Calculated properties

At the PBEsol level, orthorhombic Cs2Rb2NaAg3S4 (space group No. 42) (remark: doubtful) shows a total (electronic + ionic) dielectric constant of 12.
At the HSE06 level, tetragonal Ti3TaIn2 (space group No. 123) (pressure: 10 GPa) shows a frequency of the lowest Γ-point optical mode (negative values denote imaginary frequencies) of 108.3 cm^-1.
According to HSE12s, monoclinic HgSbP (space group No. 8) (-1.6% axial strain in the [010] direction) has a density of states N(E) averaged over approximately EF ± 0.2 eV of 0.038 states/eV per atom.
At the PBEsol level, NbCrN (space group P4/nmm) shows a frequency of the lowest Γ-point optical mode (negative values denote imaginary frequencies) of 138.8 cm^-1.
According to HSE06, Ti2VC3 (space group P4/mmm) (remark: doubtful: it includes the strain energy of another functional's geometry) has a formation energy from the elements of -0.9 eV atom⁻¹.
At the PET-OMat-S+D3(BJ) (machine-learned potential) level, monoclinic W2MoS6 (space group No. 8) (+2.4% (001) biaxial strain) shows a total energy per atom referenced to zero strain of 8.158 meV atom⁻¹ and an average in-plane normal stress (+ tensile, − compressive) of 2.913 GPa.
According to r²SCAN+D3(BJ), rhombohedral ordered MgAl0.5In1.5O4 (space group No. 166) (in the Mg2AlGa3O8 lattice) has an orientationally averaged electronic relative permittivity εr,∞ of 3.374, a zero-frequency electronic refractive index (directional average) of 1.837 and a birefringence (ne − no) of 0.001.
At the evGW0@PBEsol level, LaScTa2O8 (space group C2) (-3% biaxial strain in the (100) plane) shows a calculated minimum direct band gap of 5.995 eV.
According to PBEsol, tetragonal Li2BaS2 (space group No. 139) has an average volume per atom of 20 A^3/atom.
According to r²SCAN+SOC, double perovskite Ca3WO6 ([100], [010] shear strain component = +2.25%) has a calculated energy band gap of 3.6 eV. Experiment gives unstrained Ca3WO6 (P21/c) a band gap of 3.6 eV (powder, diffuse reflectance).
According to LDA, tetragonal MoNiCu2 (space group No. 99) has a density of states N(E) averaged over approximately EF ± 0.2 eV of 0.654 states/eV per atom, a mean carrier speed at the Fermi energy of 3.710 10⁵ m/s, a Voigt–Reuss–Hill shear modulus of 94.29 GPa, an E_VRH of 249.5 GPa, a C11 of 373.4 GPa and a C12 of 138.3 GPa.
At the HSE06 level, hexagonal YPd3Al2 (space group No. 191) shows a density of states N(E) averaged over approximately EF ± 0.2 eV of 0.412 states/eV per atom.